Computed values

SnP2 (Pa-3) was studied in rSCAN, where its density of states within about 0.4 eV of the Fermi energy equals 0.192 states/eV per atom.
Sc3CrN (Pm-3m) was studied in DFT (r2SCAN) (remark: not the ground state), where its V/N equals 17.8 Å³/atom.
Within vdW-DF2, orthorhombic MgVO$_{3}$ (magnesium vanadium oxide) (Cmcm, #63) (+2.4% biaxial strain in the (100) plane) is found to have a largest local magnetic moment (spin contribution) of 0.975 Bohr magnetons.
Within DFT (r2SCAN), In4P2NSb (Pmm2) is found to have a θ$_{D}$^el of 274.9 K.
Within DFT (PBEsol), rhombohedral Pd$_{3}$AgSn$_{2}$Sb$_{6}$ (palladium silver tin antimonide) (R-3, #148) is found to have an E$_{form}$ of -0.23 eV/atom.
tetragonal Li2 Si1 Te4 Zn1 (I-4, #82) was studied in DFT (PBEsol), where its V/N equals 28.6 Å³/atom.
rhombohedral Li$_{6}$Si (lithium silicide) (R-3m, #166) was studied in DFT (PBEsol), where its V/N equals 16.1 Å³/atom.
Within EAM (force field), rhombohedral Ti$_{2}$Co$_{3}$Al$_{2}$ intermetallic (R3m, #160) (remark: doubtful: it relaxed to a cell whose proportions differ from the given one's by over 8%; without LO-TO splitting) is found to have a highest Γ-point phonon frequency of 306 cm^-1.
monoclinic PtPd$_{2}$NiGe$_{4}$ (platinum palladium nickel germanide) (Pm, #6) was studied in r2SCAN+rVV10, where its calculated band gap equals 0.00 eV.
K2CaPbI6 (Fm-3m) was studied in MGGAC, where its hole effective mass (harmonic mean over directions) equals 1.738 m_0 and its median energy of optical transitions equals 7.133 eV.
tetragonal Ge4 N8 Pb1 Si1 (I-4, #82) (-1.6% uniaxial strain along [001]) was studied in hybrid DFT (HSE06), where its calculated band gap equals 2.77 eV.
Within B1WC, orthorhombic Hg2 S1 Se2 Te1 Zn2 (Amm2, #38) (on the lattice of Zn2Cd2SSe2Te) (remark: doubtful: the run may have ended in a false, metastable or unconverged electronic or spin state) is found to have a median energy of optical transitions of 3.844 eV.
rhombohedral O8 Sb1 V3 Zn2 (R-3m, #166) was studied in DFT (PBEsol) (remark: not the ground state), where its wavenumber of the lowest-lying optical phonon at the Brillouin zone centre (negative if imaginary) equals 92.40 cm^-1.
Within GW (G0W0@r2SCAN), Pb3CdSe4 (R-3m) is found to have a calculated E$_{g}$^dir of 0.829 eV.
tetragonal In1 Mn1 O1 Se1 (P4/nmm, #129) was studied in hybrid DFT (HSE06), where its largest local magnetic moment (spin contribution) equals 4.275 Bohr magnetons.
Within DFT (PBEsol), rhombohedral CoNi$_{4}$ intermetallic (R-3m, #166) is found to have a density of states within about 0.2 eV of the Fermi energy of 1.346 states/eV per atom, a spin polarization around the Fermi energy of -75.49 % and a largest local magnetic moment (spin contribution) of 1.661 Bohr magnetons.
Measurements on Cu3PSe4 (Pmn21) find a band gap of 1.35 eV (optical band gap). Cu3PSe4 (Pmn21) was studied in mBEEF, where its calculated E$_{g}$^dir equals 0.490 eV.
tetragonal As2 Bi1 Cd4 K4 Sb1 (I4mm, #107) was studied in r2SCANh, where its calculated E$_{g}$^dir equals 0.825 eV.
Within hybrid DFT (HSE06), CuGa2Te4 (C2) is found to have a density of states within about 0.4 eV of the Fermi energy of 0.462 states/eV per atom.
monoclinic C3 Ge3 Si8 Sn2 (Pm, #6) was studied in hybrid DFT (HSE06), where its density of states within about 0.4 eV of the Fermi energy equals 0.065 states/eV per atom.
tetragonal MnAc$_{2}$O$_{4}$ (manganese actinium oxide) (I4/mmm, #139) was studied in SevenNet-0 (machine-learned potential) (remark: without LO-TO splitting), where its highest Γ-point phonon frequency equals 592 cm^-1.
Within hybrid DFT (HSE06), triclinic Nb$_{3}$VAu$_{2}$ intermetallic (P-1, #2) (remark: doubtful: it includes the strain energy of another functional's geometry) is found to have an E − E(Amm2 ordering) of 2.364 meV atom⁻¹.
Ca2Nb2SnGe (Cmcm) (-1% uniaxial strain along [010]) was studied in SevenNet-l3i5 (machine-learned potential), where its strain energy equals 0.547 meV atom⁻¹ and its longitudinal stress in uniaxial tension (+) or compression (−) equals -0.755 GPa.
orthorhombic MnAl$_{6}$ (-0.75% uniaxial strain along [001]) was studied in PET-OMAD-S (machine-learned potential), where its strain energy equals 0.324 meV atom⁻¹ and its longitudinal stress in uniaxial tension (+) or compression (−) equals -0.952 GPa.
monoclinic C$_{2}$H$_{6}$Br$_{2}$SSe (P2$_{1}$/c, #14) (at 1 GPa) was studied in HSE06+D3(BJ), where its calculated E$_{g}$^dir equals 3.399 eV.
Within hybrid DFT (HSE06), monoclinic Ca1 F1 O1 (C2/m, #12) is found to have a calculated band gap of 5.84 eV.
As measured, HfSe2 (P-3m1) has a smallest direct gap of 2.02 eV (1T, reflectivity). Within HSE06+D3, CdI2-type HfSe$_{2}$ is found to have a calculated E$_{g}$^dir of 2.235 eV.
Within DFT (r2SCAN), orthorhombic HfZr$_{3}$Mo$_{2}$Si$_{4}$ (hafnium zirconium molybdenum silicide) (Amm2, #38) (-2% biaxial strain in the (001) plane) is found to have a lattice parameter along the a axis of 3.710 Å, a cell parameter along the b axis of 9.289 Å, a c lattice constant of 9.594 Å, a ρ of 7.597 g/cm^3, a mean nearest-neighbour distance of 2.531 Å and a shortest bond length from Si to its first coordination sphere of 2.354 Å.
Within DFT (PBEsol), orthorhombic LaAuZn$_{2}$Si (lanthanum gold zinc silicide) (Imm2, #44) is found to have a density of states within about 0.2 eV of the Fermi energy of 0.354 states/eV per atom.
Within PBEsol+D3, trigonal Al1 In1 S6 Si2 (P312, #149) is found to have a G$_{Hill}$ of 24.88 GPa, an isotropic Young's modulus in the Voigt–Reuss–Hill (VRH) scheme of 62.80 GPa, a second-order elastic constant C$_{11}$ of 147.2 GPa, a second-order elastic constant C$_{12}$ of 40.68 GPa and a second-order elastic constant C$_{13}$ of 11.65 GPa.
Within DFT (r2SCAN), orthorhombic NbZr$_{2}$N (niobium zirconium nitride) (Immm, #71) is found to have a density of states within about 0.2 eV of the Fermi energy of 0.652 states/eV per atom and a Fermi-surface average of v$_{F}$ of 2.777 10⁵ m/s.
monoclinic Ga$_{2}$In$_{3}$N$_{5}$ (gallium indium nitride) (C2/m, #12) was studied in hybrid DFT (HSE06), where its calculated band gap equals 1.57 eV.